HgNaSbS₄ in #82 | PET-MAD-S 1.6+D3(BJ) (machine-learned potential) (remark: without LO-TO splitting) | highest phonon wavenumber at q = 0 (without LO–TO splitting) 378 1/cm
ScInN2 in R3m, -0.5% biaxial strain in the (0001) plane | PET-MAD-S 1.6+D3(BJ) (machine-learned potential) (remark: without LO-TO splitting) | highest phonon wavenumber at q = 0 (without LO–TO splitting) 589 1/cm
zinc-blende BeSe in F-43m, +2.4% biaxial strain in the (111) plane | r2SCAN (remark: without LO-TO splitting) | highest phonon wavenumber at q = 0 (without LO–TO splitting) 487 1/cm [experiment: BeSe (F-43m): highest zone-centre phonon = 501 cm⁻¹ (film, Raman scattering)]
ordered Sn₀.₅Ge₀.₂₅Si₀.₂₅ in #5, +2.4% uniaxial strain along [100] | PET-OMat-S (machine-learned potential) (remark: without LO-TO splitting) | highest phonon wavenumber at q = 0 (without LO–TO splitting) 399 1/cm
Zn₃BeS₄ in #115 | r2SCAN (remark: without LO-TO splitting) | highest phonon wavenumber at q = 0 (without LO–TO splitting) 564 1/cm
CdLiCsSe₂ in #119 | PBEsol (remark: without LO-TO splitting) | highest phonon wavenumber at q = 0 (without LO–TO splitting) 306 1/cm
ordered Ba₀.₈Ca₀.₂Se in #166, on the lattice of Ba4CaTe5 | HSE06 (remark: without LO-TO splitting) | highest phonon wavenumber at q = 0 (without LO–TO splitting) 178 1/cm
AlTe in Fm-3m | vdW-DF-C09 (remark: without LO-TO splitting) | highest phonon wavenumber at q = 0 (without LO–TO splitting) 149 1/cm
In₄As₂NP in #8, +1% uniaxial strain along [001] | MACE-MPA-0 (machine-learned potential) (remark: without LO-TO splitting) | highest phonon wavenumber at q = 0 (without LO–TO splitting) 430 1/cm
In2Ga3PAs4 in R3m | r2SCAN (remark: without LO-TO splitting) | highest phonon wavenumber at q = 0 (without LO–TO splitting) 358 1/cm
Cs2Li3I5 in C2/m, at 8 GPa | r2SCAN (remark: without LO-TO splitting) | highest phonon wavenumber at q = 0 (without LO–TO splitting) 426 1/cm
GaCuC₄N₄ in #215, -0.75% uniaxial strain along [111] | PBEsol (remark: without LO-TO splitting) | highest phonon wavenumber at q = 0 (without LO–TO splitting) 2238 1/cm
wurtzite MgTe in P63mc, +1.5% biaxial strain in the (0001) plane | HSE12s (remark: without LO-TO splitting) | highest phonon wavenumber at q = 0 (without LO–TO splitting) 259 1/cm
Sc3AsS2 in Immm | HSEsol (remark: without LO-TO splitting) | highest phonon wavenumber at q = 0 (without LO–TO splitting) 325 1/cm
Fr2AgGaF6 in Fm-3m | r2SCAN (remark: without LO-TO splitting) | highest phonon wavenumber at q = 0 (without LO–TO splitting) 500 1/cm
GaSnCsF₆ in #1, -2.4% uniaxial strain along [001] | PET-MAD-S 1.6+D3(BJ) (machine-learned potential) (remark: doubtful: this method may have relaxed the cell to another structure than the given one; without LO-TO splitting) | highest phonon wavenumber at q = 0 (without LO–TO splitting) 569 1/cm
Pd₅Zr in #65 | MACE-MPA-0 (machine-learned potential) (remark: without LO-TO splitting) | highest phonon wavenumber at q = 0 (without LO–TO splitting) 185 1/cm
CuAgCl2 in P-4m2 | PBEsol (remark: without LO-TO splitting) | highest phonon wavenumber at q = 0 (without LO–TO splitting) 240 1/cm
AuGeSiP₃ in #8 | PET-OMAD-S (machine-learned potential) (remark: without LO-TO splitting) | highest phonon wavenumber at q = 0 (without LO–TO splitting) 482 1/cm
IrTi₃Hf₂ in #166 | SevenNet-0 (machine-learned potential) (remark: without LO-TO splitting) | highest phonon wavenumber at q = 0 (without LO–TO splitting) 247 1/cm
C49 HfSi₂, at 8 GPa | PBEsol (remark: without LO-TO splitting) | highest phonon wavenumber at q = 0 (without LO–TO splitting) 473 1/cm
Si in Ia-3, at 1.5 GPa | PBEsol (remark: without LO-TO splitting) | highest phonon wavenumber at q = 0 (without LO–TO splitting) 468 1/cm [experiment: Si (diamond cubic, Fd-3m) at ambient pressure: highest zone-centre phonon = 520 cm⁻¹ (single crystal, micro-Raman)]
AlBAs₂ in #160 | CHGNet 0.3.0 (machine-learned potential) (remark: without LO-TO splitting) | highest phonon wavenumber at q = 0 (without LO–TO splitting) 462 1/cm
AgTi₂ in #139, -2% uniaxial strain along [100] | MACE-MPA-0 (machine-learned potential) (remark: without LO-TO splitting) | highest phonon wavenumber at q = 0 (without LO–TO splitting) 283 1/cm